Crystal; Space group; System; Functional; Remark; Result; expt.
Na2InH5; P4/mmm; -; N12; -; volume 14.5 Å³/atom; -
AgF2H; P63/mmc, hexagonal; +2.4% (0001) biaxial strain; HSE06 hybrid DFT; -; "a-axis length 3.908 Å; lattice constant c 9.063 Å; mass per unit volume 4.068 g cm⁻³; mean nearest-neighbour distance 1.480 Å; min. F–1NN distance 1.131 Å; distance from fluorine to the furthest atom in its first coordination sphere 1.131 Å"; -
ScZrN; P-6m2; -; rMS-RPBEl; doubtful: it includes the strain energy of another functional's geometry; E_f -1.16 eV per atom; -
Au3Fe2Ge; P63/mmc, hexagonal; in the unit cell of Fe2Cu3Ge; DFT (PBEsol); -; total magnetic moment per atom 0.82 μ_B/atom; -
C4H24Cl2N8NiO8S4; P-1, triclinic; -; revPBE0; -; total magnetic moment per atom 0.04 μ_B/atom; -
CaSn2SrZn2; P-3m1, trigonal; -; r2SCAN meta-GGA; -; E_f -0.60 eV per atom; -
AgLu2O6Sc; P-1, triclinic; -; SevenNet-0 (machine-learned potential); -; K0 136 GPa; -
Bi2LaMgNi2; P-3m1, trigonal; -; HSE06 hybrid DFT; -; volume 21.3 Å³/atom; -
C2N4O4Se3; C2/c, monoclinic; -; MACE-MPA-0 (machine-learned potential); doubtful: it includes the strain energy of another functional's geometry; E_f 0.23 eV per atom; -
Cu2Li2Pd; R-3m, rhombohedral; -; PET-OMat-S (machine-learned potential); without LO-TO splitting; maximum zone-center phonon frequency (no LO-TO splitting) 436 1/cm; -
Co2GaHf2InIr2; P-4m2, tetragonal; -; DFT (PBEsol); -; volume 15.1 Å³/atom; -
C6H10INO2; P-1, triclinic; pressure: 2 GPa; r2SCAN+D3(BJ); -; volume 8.8 Å³/atom; C6H10INO2 (P-1) at ambient pressure: volume 10.57 Å³/atom (293 K, diffraction)
HfWS3Se; R3m; -; HISS; -; theoretical band gap 0.00 eV; -
C2F6Hg2O6S2; P-1, triclinic; pressure: 1.5 GPa; r2SCAN+D3(BJ); -; "distance from fluorine to the furthest atom in its first coordination sphere 1.332 Å; ΔV/V -8.096 %"; -
Au3Cu7; C2/m, monoclinic; -; HISS; -; theoretical band gap 0.00 eV; -
LaCaPS; R-3m; -; r2SCAN meta-GGA; -; theoretical band gap 2.02 eV; -
SnC2O4; C2/c; -; rev-vdW-DF2; -; theoretical smallest valence-to-conduction band gap at the same k-point 2.501 eV; -
alpha-SSn; Pnma, orthorhombic; -1.6% (001) biaxial strain; r2SCAN meta-GGA; -; volume 25.4 Å³/atom; unstrained SSn (Pnma): volume 24.31 Å³/atom (diffraction)
AlCaPt2Sn; P4/nmm, tetragonal; +1% uniaxial deformation along [110]; r2SCAN meta-GGA; -; "a-axis length 4.252 Å; lattice constant c 11.25 Å; mass per unit volume 9.403 g cm⁻³; mean nearest-neighbour distance 2.724 Å; min. Ca–1NN distance 3.244 Å; distance from calcium to the furthest atom in its first coordination sphere 3.657 Å"; -
hexagonal Sb2Te; -; +3% [11-20] uniaxial strain, lateral dimensions fixed; HSE06+D3(BJ); -; "DOS near EF (about ±0.2 eV) 0.059 states/eV per atom; strain energy 8.038 meV/atom; uniaxial tensile stress (negative in compression) 2.880 GPa"; -
C6H18BGaO; P21/c, monoclinic; pressure: 1 GPa; TM; -; hole effective mass mh* harmonically averaged over directions 3.913 m_e; -
Al2InMn; I4/mmm, tetragonal; -; DFT (PBEsol); -; lowest Γ-point phonon frequency excluding acoustic modes (imaginary reported as negative) 111.4 1/cm; -
Cu5MnNi; Cm, monoclinic; -; HSE06 hybrid DFT; not the ground state; "DOS near EF (about ±0.2 eV) 0.315 states/eV per atom; spin polarization near EF -21.85 %; max. atomic spin moment ms 4.135 μB"; -
Cd6S4SeTe; Cm, monoclinic; -; Stillinger-Weber (force field); -; volume 26.7 Å³/atom; -
Fe2Sn2Y; I4/mmm, tetragonal; -; DFT (PBEsol); -; E_f -0.17 eV per atom; -
Al3In2N7Sc2; I4/mmm, tetragonal; +1.5% (001) biaxial strain; LAK; -; theoretical band gap 1.28 eV; -
Cu3As2O8; P-1; -0.75% uniaxial strain along [100]; PET-OMat-S (machine-learned potential); not the ground state; "strain energy 0.159 meV/atom; uniaxial tensile stress (negative in compression) -0.529 GPa"; -
HfMn2Ru2Ti2Zr; P-4m2, tetragonal; -; SevenNet-l3i5 (machine-learned potential); -; K0 188 GPa; -
BPt2; P4/mmm, tetragonal; -; DFT (PBEsol); -; "DOS near EF (about ±0.4 eV) 0.286 states/eV per atom; Hill-averaged shear modulus GH 86.98 GPa; Hill Young's modulus EH 236.6 GPa; Γ-point frequency of the computational cell's topmost phonon branch 300.1 1/cm; Poisson's ratio (Voigt–Reuss–Hill average) 0.360"; -
CrMo6Ta; Cmmm, orthorhombic; -; HISS; -; DOS near EF (about ±0.2 eV) 0.460 states/eV per atom; -
Ag2O4Sc; I41/a, tetragonal; -; SevenNet-l3i5 (machine-learned potential); -; "Hill-averaged shear modulus GH 29.56 GPa; Hill Young's modulus EH 82.66 GPa; elastic tensor component C11 219.8 GPa; elastic tensor component C12 111.7 GPa; elastic tensor component C13 91.20 GPa; elastic tensor component C33 195.0 GPa"; -
Bi2C4Na6O16S; Fd-3, cubic; -; MACE-MPA-0 (machine-learned potential); -; volume 13.3 Å³/atom; -